monoclinic Zn6S5Te (Cm, no. 8), -1% [100] uniaxial strain by PBE → hole effective mass (harmonic mean over directions) 0.319 mₑ, ΔE vs. the undeformed cell 0.783 meV/atom, uniaxial stress (tension positive) -0.823 GPa
trigonal FeMoPAs (P3m1, no. 156) by PBEsol → enthalpy of formation -0.4 eV atom⁻¹
orthorhombic KMn2F6 (Imma, no. 74) by PBE+U → enthalpy of formation -2.9 eV atom⁻¹
cubic MgAg2Au (Fm-3m, no. 225) by PET-OMAD-S (machine-learned potential) (remark: without LO-TO splitting) → highest Γ-point phonon frequency 223 cm⁻¹
orthorhombic CoFePtNi (Pmmm, no. 47) by r2SCAN+rVV10 → net magnetization 1.5 μB per atom; vs experiment: Fe0.25Co0.25Ni0.25Pt0.25 (alloy, Fm-3m): saturation moment per atom 1.464 μB (magnetization isotherm at 50 K)
trigonal InAlPBi (P3m1, no. 156) by PBE+D3 → average DOS within approximately ±0.2 eV of the Fermi level 0.254 states/eV per atom, mean Fermi velocity ⟨vF⟩ 3.573 10⁵ m/s
rhombohedral Al2CTe (R3m, no. 160), -2% [1-100] uniaxial strain by PBEsol → calculated Eg 0.0 eV
monoclinic ordered Hf0.25Zr0.75N (C2/m, no. 12), -1% [100] uniaxial strain by PBE → average DOS within approximately ±0.2 eV of the Fermi level 0.329 states/eV per atom, ΔE vs. the undeformed cell 1.251 meV/atom, uniaxial stress (tension positive) -3.230 GPa
Au2PdSn3 (P-3m1) by r2SCAN+SOC (remark: doubtful: it includes the strain energy of another functional's geometry) → enthalpy of formation -0.3 eV atom⁻¹
orthorhombic ordered Ba0.5Ca0.5Si2 (C2221, no. 20) by PBEsol → atomic volume 23 Å³ per atom
tetragonal ordered W0.875Mo0.125 (P-4m2, no. 115), -3% [110] uniaxial strain by PET-OMat-S (machine-learned potential) → atomic volume 16 Å³ per atom
γ′-Fe4C (Pm-3m, no. 221), ε_biax = +1% in the (001) plane by PBE → ρ_calc 7.272 g cm⁻³, average nearest-neighbor distance ⟨dNN⟩ 2.037 Å, shortest Fe–X distance (X in the first shell) 1.863 Å, distance from Fe to its farthest first-shell neighbor 2.685 Å, out-of-plane strain normal to (001) -0.884 %
Si3N4 (Fd-3m), on the lattice of Ge3N4 by B3LYP → calculated Eg 4.5 eV; vs experiment: unstrained Si3N4 (γ, spinel, Fd-3m): band gap 5.05 eV (direct)
orthorhombic WMoS3O (Imm2, no. 44) by TPSS (remark: doubtful: it includes the strain energy of another functional's geometry) → enthalpy of formation -0.6 eV atom⁻¹
L12 NbRu3 (Pm-3m, no. 221) by PBE → lowest q = 0 optical phonon frequency ν_opt (minus sign if imaginary) 134.2 cm⁻¹
tetragonal LaAgOS (P4/nmm, no. 129) by GW (G0W0@PBE) → calculated Eg 2.1 eV